Calculated properties

[GGA-PBEsol] CsRbBr2 in P4/mmm: average volume per atom = 36 A^3/atom
[r²SCAN] LiIn in R-3m: average volume per atom = 21 A^3/atom; vs lab value: LiIn (Fd-3m): volume 19.53 Å³/atom (diffraction)
[GFN1-xTB (tight binding)] rhombohedral graphite (C), started as R-3m (form 1): average volume per atom = 9 A^3/atom; vs lab value: volume 8.74 Å³/atom (diffraction)
[PET-OMAD-S (machine-learned potential)] monoclinic ZrO2 in P21/c: average volume per atom = 12 A^3/atom; vs lab value: volume 11.70 Å³/atom (diffraction)
[GGA-PBE] Sn5Si7 in P3m1, -0.8% biaxial strain in the (10-10) plane: average volume per atom = 26 A^3/atom
[PBE+D3(BJ)] WMoSeTe3 in Pm: average volume per atom = 23 A^3/atom
[SevenNet-l3i5 (machine-learned potential)] Li6AsPO8 in P23: average volume per atom = 10 A^3/atom
[GGA-PBE] InGa3Sb4 in R3m: average volume per atom = 32 A^3/atom